Computed values

We ran DD-r2SCANH on BaCaSe$_{4}$Sr$_{2}$ (P2/m) and found that its calculated bandgap energy is 3.6 eV.
When ZrTiCo2Si2 (Imma) is calculated with LDA (VWN), the calculated bandgap energy is 0.0 eV.
When ordered Mg$_{0.25}$Zn$_{0.75}$O (I-42m) (+1% uniaxial strain along [100], other dimensions held) is calculated with HSE06, the calculated bandgap energy is 3.0 eV. Experimentally, Mg0.25Zn0.75O (alloy, P63mc) has a band gap of 3.83 eV (film, optical absorption).
When ClScSe (Pmmn) is calculated with r2SCAN+D3(BJ), the calculated bandgap energy is 1.7 eV.
When YSeCl (F-43m) (on the lattice of LaSeCl) is calculated with HSE06, the calculated bandgap energy is 3.5 eV.
When cesium auride oxide (Cs$_{3}$AuO) (Pm-3m) is calculated with M06-HF, the calculated bandgap energy is 6.6 eV.
We ran HSE06 on B$_{2}$NP (I-42d) and found that its calculated bandgap energy is 3.3 eV.
When GaB4As3PSb (P1) is calculated with HSE06, the calculated bandgap energy is 1.5 eV.